Computed values

Task: estimate the DFT (PBEsol) result for cubic BAs (F-43m) (+3% uniaxial strain along [111]).
Answer: lattice constant a 4.808 Å, density 5.127 g/cm³, mean distance to the nearest neighbour 2.072 Å, shortest distance from B to its first shell of neighbours 2.072 Å, longest distance from B to its first shell of neighbours 2.113 Å and mean transverse strain -0.275 %
Experimentally, unstrained BAs (F-43m) has a = 4.777 Å and a density of 5.22 g/cm³.

Task: estimate the rev-vdW-DF2 result for zinc-blende SiC.
Answer: volume 10 Å³/atom
As measured, it has a volume of 10.35 Å³/atom (diffraction).

Q: What does PET-MAD-S 1.6 (machine-learned potential) give for cubic Laves phase SrIr2 (-1.5% biaxial strain in the (001) plane)?
A: The energy relative to the unstrained cell is 4.852 meV/atom and the mean in-plane stress, positive in tension is -2.708 GPa.

Task: estimate the HSE06@PBE result for LuBi2O4Br (P4/mmm) (on the lattice of LuBi2O4Cl).
Answer: calculated smallest direct gap 2.787 eV

Task: estimate the DFT (PBE) result for cubic NbC (at 2.5 GPa).
Answer: calculated band gap 0.0 eV
Experiment gives NbC (Fm-3m) at ambient pressure a band gap of 0 eV (a metal, no gap).

Task: estimate the DFT (PBEsol) result for α-Sn (Fd-3m) (-1% biaxial strain in the (001) plane).
Answer: elastic Debye temperature 199.6 K
When unstrained Sn (gray, Fd-3m) is measured, the Debye temperature is 210 K.

Q: What does DFT (PBEsol) give for CsCl-type RhIn?
A: The volume is 16 Å³/atom.
In experiments on it, the volume is 16.32 Å³/atom (diffraction).

Task: estimate the DFT (PBEsol) result for Al2InN3 (P-3m1).
Answer: volume 10 Å³/atom

Task: estimate the DFT (PBE) result for sudburyite (PdSb) (P63/mmc).
Answer: volume 21 Å³/atom
Experimentally, it has a volume of 20.10 Å³/atom (diffraction).

Q: What does DFT (PBEsol) give for KAuF6 (R-3m)?
A: The lowest optical phonon at the zone centre (negative if imaginary) is -47.71 cm⁻¹.

Task: estimate the PBE+U result for ZnGeN2 (R-3m) (+0.5% biaxial strain in the (0001) plane).
Answer: volume 10 Å³/atom
Measurements on unstrained ZnGeN2 (Pna21) find a volume of 11.40 Å³/atom (diffraction).

Task: estimate the LAK result for rock-salt ZrN (Fm-3m).
Answer: density of states within about 0.4 eV of the Fermi level 0.317 states/eV per atom

Task: estimate the PET-OMat-S (machine-learned potential) result for Cd2ZnGe (F-43m).
Answer: volume 21 Å³/atom

Task: estimate the DFT (PBE) result for BaAu2S2 (I4/mmm).
Answer: density of states within about 0.2 eV of the Fermi level 0.034 states/eV per atom

Q: What does DFT (PBEsol) give for NiAs-type NiSb?
A: The volume is 17 Å³/atom.
Experimentally, it has a volume of 17.22 Å³/atom (diffraction).

Q: What does HSE06 hybrid DFT give for B2NAs (P-4m2) (+3% uniaxial strain along [110], other dimensions held)?
A: The calculated smallest direct gap is 0.679 eV.